compound & space group & functional & V/N [Å^3/atom] & measured \\
\hline
β-Cl$_{2}$Mg & P$\bar{3}$m1, no. 164 & PET-OMat-S+D3(BJ) (machine-learned potential) & 22.0 & volume = 22.68 Å³/atom (diffraction) \\
NaLiZnS2 & P3m1 & GGA-PBEsol & 18.0 & - \\
CuGaSSe & I2$_{1}$2$_{1}$2$_{1}$, no. 24 & LDA & 19.4 & - \\
C$_{3}$NbTa$_{2}$ & Immm, no. 71 & r²SCAN & 11.2 & - \\